Simulation summary

Compound, Symmetry, Method, Volume [Å³/atom], experimental value
CHfTiZn, "R3m, rhombohedral", r²SCAN, 15, -
Na₂Nb₂S₃Se, "P3m1, trigonal", r²SCAN, 18, -
Zr10Ge6C, P-31m, r²SCAN, 19, -
Ag₂Mo₃O₁₀, "C2/m, monoclinic", r²SCAN, 15, -
C₂₄H₁₆F₄N₂O₄, "P1̄, triclinic", r²SCAN+rVV10, 10, -
GdSSe₂, "Cmcm, orthorhombic", r²SCAN+rVV10, 22, -
NbNi2Te3, P21/m, r²SCAN+rVV10, 23, -
AtCuFeO₆, "P4₂nm, tetragonal", r²SCAN+U, 11, -
Li2NiF4, Imma, r²SCAN+U, 10, -
Cl₇K₂Nb₃O₅, "C2/c, monoclinic", r²SCAN, 23, -
GaSb₅Ti₁₀, "I422, tetragonal", r²SCAN, 18, -
Ga₂Ta₂V, "P4/mbm, tetragonal", r²SCAN, 16, -
Ga₃PtZr₃, "C2/m, monoclinic", r²SCAN, 19, -
Au₂O₄Sr, "I4₁/a, tetragonal", r²SCAN, 14, volume 13.88 Å³/atom (diffraction)
Cs₄O₅Pu, "I4, tetragonal", r²SCAN+rVV10, 23, -
ClO₈Pr₃Si₂, "C2/c, monoclinic", r²SCAN, 14, -
Pt₂Ru₃W₃, "Pmmm, orthorhombic", r²SCAN, 15, -
Al₂BaGa₂Sr, "P4mm, tetragonal", r²SCAN, 26, -
KLi2OsBr8, P-1, r²SCAN+rVV10, 29, -
C₁₂H₈Cl₂N₄Pd, "P2₁/c, monoclinic", r²SCAN+rVV10, 13, -
La5Mg4Ag4, I4/m, r²SCAN, 27, -
MgMnO₈Pa₂, "C2, monoclinic", r²SCAN, 12, -
AsBa₆BiSb₂, "P2₁/c, monoclinic", r²SCAN+rVV10, 46, -
SrAl4Sb2O12, I4/m, r²SCAN, 11, -